| crystal | symmetry | system | theory | remark | mean atomic volume [Å3/atom] | experiment |
|---|---|---|---|---|---|---|
| 2H-GaSb | - | [11$\bar{2}$0] axis strained uniaxially by +2.4% | DFT (r2SCAN) | - | 29.2 | - |
| Ce$_{3}$Ga | Pm$\bar{3}$m | P = 0.5 GPa | DFT-LDA | - | 22.2 | - |
| alpha-SrSi$_{2}$ | - | - | DFT (r2SCAN) | - | 23.4 | volume 23.26 Å³/atom (diffraction) |
| ordered In$_{0.4}$Ga$_{0.4}$Al$_{0.2}$N | I$\bar{4}$m2 | - | PET-OMAD-S (machine-learned potential) | - | 12.7 | - |
| ordered Ge$_{0.5}$Si$_{2.5}$N$_{4}$ | Pm | - | DFT (PBE) | - | 11.0 | - |
| PtNi$_{2}$ | I4/mmm | - | PET-OMat-S (machine-learned potential) | - | 12.5 | - |
| wurtzite InAs | P6$_{3}$mc | (0001) in-plane biaxial strain of -3% | revPBE | - | 28.8 | unstrained InAs (F-43m): volume 27.79 Å³/atom (diffraction) |
| Ti2PBr | P-6m2 | - | DFT (PBE) | - | 17.1 | - |
| HfTiO4 | P21 | -0.5% uniaxial strain along [100] | DFT (PBE) | - | 10.8 | - |
| WMo2N3 | C2/m | -1.2% uniaxial strain along [001] | DFT (PBEsol) | - | 9.8 | - |
| FeZnPBr | Pm | +0.8% biaxial strain in the (100) plane | DFT (PBE) | - | 18.9 | - |
| Pd | Fm-3m | -2% biaxial strain in the (001) plane | DFT-LDA | - | 14.0 | unstrained Pd (Fm-3m): volume 14.71 Å³/atom (diffraction) |
| ScInAlN$_{3}$ | P3m1 | - | DFT (PBEsol) | - | 10.7 | - |
| W$_{3}$GeSi$_{5}$ | Fmm2 | - | MACE-MPA-0 (machine-learned potential) | - | 13.8 | - |
| ReMo2NbS8 | P-6m2 | +0.8% biaxial strain in the (0001) plane | PBE+D3(BJ) | - | 17.8 | - |
| zinc-blende CuCl | F$\bar{4}$3m | (110) in-plane biaxial strain of -0.75% | GFN1-xTB (tight binding) | - | 20.8 | unstrained CuCl (F-43m): volume 19.90 Å³/atom (diffraction) |
| Ta2VMoP4 | Pm | - | DFT (PBE) | - | 15.2 | - |
| BiVO$_{4}$ | P$\bar{4}$m2 | P = 5 GPa | rev-vdW-DF2 | doubtful | 11.5 | BiVO4 (Pbcn) at ambient pressure: volume 13.51 Å³/atom (diffraction) |
| GaInSiGeO$_{7}$ | P1 | - | MACE-MPA-0 (machine-learned potential) | - | 11.9 | - |
| ordered InAl$_{0.5}$Ga$_{0.5}$O$_{3}$ | R3 | (0001) in-plane biaxial strain of +1.6% | DFT (PBEsol) | - | 11.1 | - |
| ordered TaTe$_{1.5}$Se$_{0.5}$ | P3m1 | - | optB88-vdW | - | 26.8 | - |
| YSc2N3 | P-3m1 | - | DFT (r2SCAN) | - | 12.5 | - |
| cubic Nb$_{3}$Sn | - | - | DFT (PBE) | - | 18.8 | volume 18.64 Å³/atom (diffraction) |
| Hf$_{3}$NbO$_{8}$ | I$\bar{4}$2m | - | DFT (PBE) | - | 11.2 | - |